At the DFT-PBEsol level, TiTaW2Co12 (Amm2, #38) (biaxial ε_∥ = +0.75%, (001) plane) shows a volume of 11.3 Å³/atom.
According to WC, Co7GeSi (P3m1, #156) (at 9 gigapascals) has a density of states within about 0.2 eV of the Fermi level of 1.135 states/eV per atom, a spin polarisation near the Fermi level of -59.42 % and a largest spin moment on one atom of 1.505 μB.
According to DFT-r2SCAN, Be2ZnH6 (C222, #21) has a volume of 10.0 Å³/atom.
In experiments on PbSnO3 (Fd-3m), the band gap is 2.8 eV (powder, UV-vis diffuse reflectance). According to GW (G₀W₀@PBEsol), PbSnO3 (R32, #155) has a calculated smallest direct gap of 2.254 eV.
According to DFT-PBE, AuHgPb8 (C222, #21) has a density of 10.95 g/cm³, a mean distance to the nearest neighbour of 3.019 Å, a lattice constant a of 7.143 Å, a lattice constant b of 12.19 Å, a lattice constant c of 7.156 Å and a mean distance from the Pb site to its 4 nearest neighbours of 3.193 Å.
At the MACE-MPA-0 (machine-learned potential) level, HfS2O6 (Pa-3, #205) (remark: without LO-TO splitting) shows a highest zone-center phonon frequency of 944 cm-1.
At the DFT (LDA) level, SnZn2PAs (P4mm, #99) (remark: doubtful: it includes the strain energy of another functional's geometry) shows a formation energy of 0.09 eV/atom.
According to DFT-PBE, Au2BiAsO8 (C2, #5) (+3% [100] uniaxial strain, lateral dimensions fixed) has a mean distance to the nearest neighbour of 1.924 Å, a shortest distance from As to its first shell of neighbours of 1.790 Å and a longest distance from As to its first shell of neighbours of 1.863 Å.
According to DFT-PBEsol, Ag2PbHfS4 (C2/m, #12) has a volume of 22.0 Å³/atom.
At the DFT-PBE level, Y2NbTe2S (P-3m1, #164) (same cell size and shape as Y2SbTe2S) shows a density of states within about 0.2 eV of the Fermi level of 0.908 states/eV per atom.
When unstrained Ba2YGaTe5 (Cmc21) is measured, the volume is 34.73 Å³/atom (153 K, diffraction). According to CHGNet 0.3.0+D3(BJ) (machine-learned potential), Ba2YGaTe5 (Cmc2_1, #36) (-1.2% uniaxial strain parallel to [001]) has a volume of 33.9 Å³/atom.
At the DFT-PBEsol level, BaPbSn2O6 (Pmm2, #25) shows a formation energy of -1.88 eV/atom.
At the PET-OMat-S (machine-learned potential) level, TiSi2C3 (P3m1, #156) (biaxial ε_∥ = -0.75%, (0001) plane) shows a volume of 11.3 Å³/atom.
At the DFT-PBEsol level, CoGe2 (Cmce, #64) (-0.5% uniaxial strain parallel to [010]) shows a longest distance from Co to its first shell of neighbours of 2.517 Å and a mean transverse strain of 0.140 %.
At the LAK level, Mn2SSe (P-6m2, #187) (+1% uniaxial strain parallel to [1-100]) shows a net magnetic moment of 0.00 μB/atom.
At the DFT (LDA) level, HfTi3Si4 (Pmmm, #47) shows a density of states within about 0.2 eV of the Fermi level of 0.533 states/eV per atom.